SnZnO2 (#99) (at 6 gigapascals) was studied in HSE06@PBE, where its calculated E_g^dir equals 1.834 eV.
CoNi2Cu (#160) (-1.2% strain applied along the [11-20] axis) was studied in DFT-PBE, where its electronic DOS in a window of about ±0.2 eV centered on the Fermi energy equals 1.087 states/eV per atom, its avg. Fermi velocity v_F equals 2.845 10⁵ m/s, its spin polarisation in the vicinity of the Fermi level equals -66.27 %, its maximum atom-resolved spin moment equals 1.665 μ_B, its strain energy per atom equals 1.286 meV atom⁻¹ and its σ_uniaxial (tensile > 0) equals -3.125 GPa.
HfMoCSi (#160) was studied in DFT (r2SCAN), where its atomic volume equals 14.2 Å3/atom.
MgNiCr4O8 (#216) ((111) in-plane biaxial strain of +2.4%) was studied in PET-OMat-S (machine-learned potential), where its strain energy per atom equals 11.74 meV atom⁻¹ and its mean in-plane stress (negative in compression) equals 6.907 GPa.
Within EDIP (force field), Si (#206) ((001) in-plane biaxial strain of +1.5%) is found to have an atomic volume of 18.8 Å3/atom. In experiments on unstrained Si (Ia-3), the volume is 18.26 Å³/atom (diffraction).
Within DFT-PBE, LiHgC12 (P6/mmm) (remark: doubtful) is found to have an atomic volume of 13.9 Å3/atom.
ordered Sn0.25Ge0.25Si0.5O2 (#47) (+1.6% strain applied along the [010] axis) was studied in DFT-PBEsol, where its atomic volume equals 9.5 Å3/atom.
Within DFT-PBE, ordered Sn0.5Ge0.25Si0.25O2 (#47) (shear strain of +1.5% between the [010] and [100] directions) is found to have a calculated E_gap of 1.17 eV.
Within hybrid DFT (HSE06), ordered Sn0.25Ge0.75S0.25Se0.75 (#25) (+1.5% strain applied along the [001] axis) is found to have a calculated E_gap of 0.00 eV.
Within DFT (r2SCAN), Mg2Cd4Se3Te3 (P3m1) (-0.8% uniaxial strain along [11-20]) (remark: doubtful: the differences between the cells may be largely numerical noise or rounding) is found to have a harmonic average of the effective mass of holes over crystal directions of 0.339 mₑ.
ordered Mg0.5Zn0.5O (#26) (+1.6% strain applied along the [100] axis) was studied in WC, where its calculated E_g^dir equals 2.020 eV. Measurements on Mg0.5Zn0.5O (alloy, P63mc) find a band gap of 4.5 eV (film).
FeGeSi (#46) was studied in PET-OMat-S (machine-learned potential), where its minimum optical phonon frequency ω_min at the Γ point (imaginary modes negative) equals 143.4 cm^-1.
Zr3O (#182) (-1.5% strain applied along the [11-20] axis) was studied in DFT-PBEsol, where its lattice parameter c equals 5.177 Å, its density equals 6.931 g/cc, its avg. NN distance r_NN equals 2.238 Å, its minimum first-shell coordination distance d_min of Zr equals 2.232 Å, its longest Zr bond length in the first coordination shell equals 2.259 Å and its average transverse strain equals 0.530 %. As measured, Zr3O (P6322) has a = 5.617, c = 5.185 Å (powder, doped, neutron diffraction).
Within PET-OMat-S (machine-learned potential), Sr2CdWS6 (#87) is found to have a minimum optical phonon frequency ω_min at the Γ point (imaginary modes negative) of -80.86 cm^-1.
Within DFT-PBE, Sc2RuBiO6 (#146) ((0001) in-plane biaxial strain of +0.75%) is found to have a lattice parameter a of 5.519 Å, a lattice parameter c of 14.61 Å, a density of 6.410 g/cc, an avg. NN distance r_NN of 2.087 Å, a minimum first-shell coordination distance d_min of Sc of 2.066 Å and a longest Sc bond length in the first coordination shell of 2.260 Å.
ZrTi5N4O6 (Cm) was studied in DFT-PBE, where its calculated E_gap equals 1.68 eV.
Within DFT (r2SCAN), CdIn2GeO6 (P-6m2) (at 7.5 GPa) is found to have a ΔV/V_0 of -5.049 %.
Within PET-OMat-S (machine-learned potential), R-Nb2O5 (C2/m) (-1% uniaxial strain along [100]) is found to have a strain energy per atom of 0.724 meV atom⁻¹ and a σ_uniaxial (tensile > 0) of -1.603 GPa.
Within DFT-PBE, Ni2InSb (#25) (at 4 gigapascals) is found to have an electronic DOS in a window of about ±0.2 eV centered on the Fermi energy of 0.396 states/eV per atom and an avg. Fermi velocity v_F of 5.294 10⁵ m/s.
YScN2 (P3m1) was studied in DFT-PBEsol, where its lattice parameter a equals 3.303 Å, its lattice parameter c equals 16.17 Å, its density equals 5.279 g/cc, its avg. NN distance r_NN equals 2.320 Å, its minimum first-shell coordination distance d_min of Sc equals 2.288 Å and its longest Sc bond length in the first coordination shell equals 2.292 Å.
Within PET-MAD-S 1.6 (machine-learned potential), BaPbZr2O6 (#123) is found to have an atomic volume of 14.6 Å3/atom.
Within DFT (r2SCAN), Rb3MgMn2F9 (#194) is found to have a maximum atom-resolved spin moment of 4.610 μ_B.
RbCuTiN2 (#115) ((110) in-plane biaxial strain of +1.6%) was studied in DFT-PBEsol, where its strain component in the direction normal to (110) equals -0.426 %.
Within DFT-PBEsol, w-BN (P63mc) is found to have a shear modulus (VRH average) of 389.2 GPa, an isotropic Young's modulus in the Voigt–Reuss–Hill (VRH) scheme of 873.6 GPa, a C11 of 948.9 GPa, a C12 of 138.6 GPa and a C13 of 61.02 GPa. Experiment gives BN (cubic, F-43m) a shear modulus of 405 GPa (polycrystal, 298 K). Experiment gives BN (hexagonal, P63/mmc) a Young's modulus of 35 GPa (ceramic, hot-pressed, perpendicular direction).
Within DFT-PBE, 2H-WTe2 (P63/mmc) (+2.4% biaxial strain in the (0001) plane, other dimensions held) is found to have a calculated E_gap of 0.68 eV. As measured, WTe2 (1T', 6-layer polytype) has a band gap of 0.06 eV (quantum spin Hall monolayer on bilayer graphene/6H-SiC, ARPES).
ScFeGe (#189) ((10-10) in-plane biaxial strain of +0.5%) was studied in DFT-PBE (remark: doubtful), where its net spin moment equals 0.61 μB/atom.
Ti3Co3SnSi2 (#189) was studied in DFT (r2SCAN), where its electronic DOS in a window of about ±0.2 eV centered on the Fermi energy equals 0.725 states/eV per atom.
Within r²SCAN+D3(BJ), InB5P6 (#38) is found to have an electronic DOS in a window of about ±0.4 eV centered on the Fermi energy of 0.090 states/eV per atom.
TlAlSb2 (#115) was studied in DFT (r2SCAN), where its bulk modulus K equals 44 GPa.
A two-dimensional (2D) nanosheet of ordered ZrS0.5SeTe0.5 (both in-plane lattice constants changed by +2%) was studied in DFT (LDA), where its calculated E_gap equals 0.00 eV.
Within PW91, a sheet of BiGe2SbS5 (+0.75% biaxial strain in its plane) (remark: doubtful) is found to have an electron affinity of 4.92 eV.
Mn2AlSb (#4) was studied in PET-OMat-S (machine-learned potential), where its minimum optical phonon frequency ω_min at the Γ point (imaginary modes negative) equals 92.79 cm^-1.